Calculated properties

PBE+U gives triclinic BaMnP2O7 [P-1] a formation enthalpy of -2.93 eV/atom.

PET-OMAD-S+D3(BJ) (machine-learned potential) predicts that trigonal Cd3SeTe2 [P3m1] (P3m1 atomic arrangement with 17% mixed pairs) has a formation enthalpy of -0.33 eV/atom.

DFT-PBEsol predicts that In3AsSb2 [I-4m2] has a formation enthalpy of -0.11 eV/atom.

r2SCAN+rVV10 gives rock-salt lead selenide [Fm-3m] (NaCl-type starting structure) (remark: doubtful: it includes the strain energy of another functional's geometry) a formation enthalpy of -0.70 eV/atom. Experiment gives it a formation enthalpy of -102.9 kJ/mol (298 K).

PET-OMat-S (machine-learned potential) gives orthorhombic WTiSi2 [Pmc21] a formation enthalpy of -0.39 eV/atom.

DFT-PBE predicts that tetragonal TlInSSe [P4/mmm] has a formation enthalpy of -0.32 eV/atom.

PET-OMat-S (machine-learned potential) gives LiIn3 [Pm-3m] a formation enthalpy of -0.15 eV/atom.

DFT-PBE predicts that hexagonal CoCu [P63/mmc] has a formation enthalpy of 0.14 eV/atom.

LAK predicts that hexagonal TiCrP [P-62m] (remark: doubtful: it includes the strain energy of another functional's geometry) has a formation enthalpy of -0.76 eV/atom.

PET-MAD-S 1.6 (machine-learned potential) gives monoclinic SnMoSe4 [P2/m] (remark: doubtful: it includes the strain energy of another functional's geometry) a formation enthalpy of -0.39 eV/atom.

revPBE predicts that trigonal NaLiSO [P3m1] (remark: doubtful: it includes the strain energy of another functional's geometry) has a formation enthalpy of -0.94 eV/atom.

RPBE predicts that HfZr3N4 [P4/mmm] (remark: doubtful: it includes the strain energy of another functional's geometry) has a formation enthalpy of -1.76 eV/atom.

vdW-DF-cx gives trigonal TiMo4Te6Se4 [P3m1] a formation enthalpy of -0.34 eV/atom.

DFT-PBEsol predicts that PtNi3GeSi [P3m1] has a formation enthalpy of -0.46 eV/atom.

DFT-PBEsol gives orthorhombic Li3NbS2Te2 [Cmm2] a formation enthalpy of -0.82 eV/atom.

DFT-PBEsol gives tetragonal Sn2SrCaHf4O12 [I4/mmm] (remark: doubtful: it includes the strain energy of another functional's geometry) a formation enthalpy of -3.12 eV/atom.

DFT (r2SCAN) predicts that monoclinic HfWO4 [Pc] (remark: doubtful: it includes the strain energy of another functional's geometry) has a formation enthalpy of -2.78 eV/atom.

DFT-PBE gives tetragonal LaFeGa2O6 [I-42m] (remark: doubtful: it includes the strain energy of another functional's geometry) a formation enthalpy of -1.84 eV/atom.

DFT (r2SCAN) gives tetragonal Sr3ZrHf2O9 [P4/mmm] (remark: doubtful: it includes the strain energy of another functional's geometry) a formation enthalpy of -3.59 eV/atom.

PET-MAD-S 1.6 (machine-learned potential) gives rhombohedral zinc tin nitride (ZnSnN2) [R3m] a formation enthalpy of -0.02 eV/atom.

DFT-PBEsol gives monoclinic HfVTi2O8 [P2] a formation enthalpy of -3.06 eV/atom.

optB88-vdW predicts that orthorhombic WAg [Cmmm] has a formation enthalpy of 0.68 eV/atom.

DFT-PBEsol gives InAu3O2 [Pmma] a formation enthalpy of -0.08 eV/atom.

DFT-PBE gives TiNbGe2 [Pmm2] a formation enthalpy of -0.34 eV/atom.

r2SCAN+rVV10 gives monoclinic Co2WTeO8 [P2] (remark: doubtful: it includes the strain energy of another functional's geometry) a formation enthalpy of -1.63 eV/atom.

DFT-PBEsol predicts that epsilon-Ti2N [P42/mnm] has a formation enthalpy of -1.49 eV/atom. When Ti2N (P42/mnm) is measured, the formation enthalpy is -397.4 kJ/mol (handbook value quoted as experimental).

SevenNet-l3i5 (machine-learned potential) gives Sr4AuInN2 [Amm2] a formation enthalpy of -0.58 eV/atom.

PET-OMat-S (machine-learned potential) predicts that RuIrSi4 [P4/mmm] has a formation enthalpy of -0.40 eV/atom.

DFT-PBE predicts that trigonal Ge7Si [P3m1] (remark: doubtful: it includes the strain energy of another functional's geometry) has a formation enthalpy of 0.02 eV/atom.

rev-vdW-DF2 predicts that LaCu4Al8 [I4/mmm] has a formation enthalpy of -0.31 eV/atom.

DFT-PBEsol predicts that monoclinic AgCuGeSe3 [Cm] (remark: doubtful: it includes the strain energy of another functional's geometry) has a formation enthalpy of -0.17 eV/atom.

DFT-PBE predicts that trigonal Mn2BiBr [P3m1] (remark: doubtful) has a formation enthalpy of 0.18 eV/atom.